V2MoSe6 (P-6m2), +2% uniaxial strain along [11-20] by rev-vdW-DF2 → V/N 21 Å^3/atom
ZrW2TaC4 (C2/m) by vdW-DF2 → V/N 12 Å^3/atom
NpB2 (P6/mmm) by AM05 → V/N 10 Å^3/atom [observed: volume 11.49 Å³/atom (diffraction)]
FeCo2Ga (Fm-3m), -0.8% biaxial strain in the (001) plane by r²SCAN → V/N 11 Å^3/atom [observed: unstrained FeCo2Ga (Fm-3m): volume 11.80 Å³/atom (diffraction)]
Cs3FeO4 (I4/mmm) by HSE → V/N 23 Å^3/atom
Sn3SiO (Cmcm) by GGA-PBEsol → V/N 20 Å^3/atom
BeCd3S4 (I-42m), +1% uniaxial strain along [110] by r²SCAN → V/N 22 Å^3/atom
Cu2Al3 (I4/mmm) by SCAN+rVV10 → V/N 14 Å^3/atom